DFT results

formula, symmetry, case, measured, functional, result
MgGa2Se4, I-4, -, "band gap 2.96 eV (defect chalcopyrite-like, tetragonal, powder, 300 K, UV-Vis-NIR diffuse reflectance)", HSE06, "computed smallest direct band-gap energy Eg,dir 2.97 eV"
Cu2LiP2, I4/mmm, (103) slab, -, r2SCAN+rVV10, vacuum work function 4.84 eV